When Hf₂VNiSi₄ in #25 is calculated with DFT-r2SCAN, the electronic density of states near the Fermi level (within about 0.2 eV) is 0.469 states/eV per atom.
When ScIn3C3 in P63/mmc is calculated with DFT-HSE06, the calculated direct gap E_g,dir is 1.113 eV and the m_h* (harmonic average over directions) is 0.234 m0.
When ordered Sn₂Ge₀.₅Si₀.₅C in #6 (at 2 GPa) is calculated with DFT-HSE06, the calculated energy gap is 0.00 eV.
When Nb₂Co₄Al₃ in #164 is calculated with DFT-PBEsol, the formation energy from the elements is -0.35 eV/atom.
When MnAu₆Ag₂ in #12 ((100) in-plane biaxial strain of +1.2%) is calculated with DFT-HSE06, the electronic density of states near the Fermi level (within about 0.2 eV) is 0.238 states/eV per atom, the spin polarization near the Fermi level is 5.78 % and the highest spin moment of any atom is 4.584 Bohr magnetons.
We ran DFT-PBEsol on Mn2B in I4/mcm (at 2 GPa) and found that its electronic density of states near the Fermi level (within about 0.2 eV) is 0.810 states/eV per atom.
We ran DFT-PBEsol on ordered IrGa₀.₂Al₀.₈ in #123 and found that its formation energy from the elements is -0.82 eV/atom.
We ran DFT-r2SCAN on BaGa₂HfO₆ in #123 and found that its crystal density is 8.120 g/cm3, its average nearest-neighbor distance is 2.052 Å, its a-axis length is 3.826 Å, its c-axis length is 7.703 Å and its average distance from the Ga site to its 6 nearest neighbors is 1.933 Å.
We ran DFT-PBEsol on NaCrTe2 in P-3m1 (remark: doubtful: the gap is so narrow that the bands may be inverted) and found that its CBM effective mass is 0.31 m0.
We ran SevenNet-l3i5 (machine-learned potential) on Sr₂CdSb₂ in #36 and found that its formation energy from the elements is -0.85 eV/atom.
When HfVPd₁₀ in #12 is calculated with DFT-r2SCAN, the V/N is 15.1 Å³/atom.
We ran DFT-r2SCAN on Nb₅Ag₂ in #139 ((110) in-plane biaxial strain of +2.4%) and found that its a-axis length is 3.359 Å, its c-axis length is 22.63 Å, its crystal density is 8.859 g/cm3, its average nearest-neighbor distance is 2.779 Å, its shortest center-to-vertex distance in the Ag coordination polyhedron is 2.792 Å and its maximum first-shell Ag–neighbour separation r_max is 3.359 Å.
When ordered Co₃Al₂.₅Ga₁.₅ in #6 (Pm atomic arrangement with 42% mixed pairs) is calculated with PET-OMat-S (machine-learned potential), the V/N is 13.1 Å³/atom.
We ran DFT-r2SCAN on epsilon-FeSi-type nickel monosilicide (applied [001]–[110] shear of +1.5%) and found that its electronic density of states near the Fermi level (within about 0.2 eV) is 0.309 states/eV per atom, its strain energy per atom is 0.641 meV per atom and its σ_shear is 1.138 GPa.
When Sc5TiZn6 in Immm is calculated with DFT-HSE06, the formation energy from the elements is -0.37 eV/atom.
We ran DFT-PBEsol on GeTe₃ in #123 and found that its V/N is 28.9 Å³/atom.
We ran DFT-r2SCAN on Ti₃Se in #63 and found that its V/N is 16.3 Å³/atom.
We ran N12 on Zr₆PdSe₂ in #189 and found that its electronic density of states near the Fermi level (within about 0.2 eV) is 0.588 states/eV per atom.
When In3GaS4 in Cm (+2% biaxial strain in the (100) plane, other dimensions held) is calculated with DFT (LDA), the calculated direct gap E_g,dir is 0.384 eV.
When Cu₈In₃Sn in #160 is calculated with DFT-r2SCAN, the a-axis length is 5.015 Å, the c-axis length is 24.37 Å, the crystal density is 9.115 g/cm3 and the average nearest-neighbor distance is 2.632 Å.
Measurements on WO3 (hexagonal, P6/mmm) find a band gap of 2.74 eV (nanostructure, UV-vis diffuse reflectance). When hexagonal tungstic oxide in #191 ((112̄0) in-plane biaxial strain of +2%) is calculated with DFT-HSE06, the calculated energy gap is 1.60 eV.
We ran DFT-r2SCAN on zinc molybdate (ZnMoO₄) in #63 (remark: doubtful) and found that its CBM effective mass is 3.68 m0.
When C₆H₄BrNO₂ in #1 (at 2 GPa) is calculated with HSE06+BSE, the ground-state direct-exciton binding energy is 2.289 eV and the lowest optically allowed excitonic transition energy is 2.946 eV.
We ran DFT-HSE06 on platinum (Pt) in #166 ((0001) in-plane biaxial strain of +1%) and found that its electronic density of states near the Fermi level (within about 0.2 eV) is 1.222 states/eV per atom, its mean Fermi speed is 5.243 10⁵ m/s, its strain energy per atom is 4.114 meV per atom and its mean in-plane normal stress in the tension-positive convention is 3.833 GPa.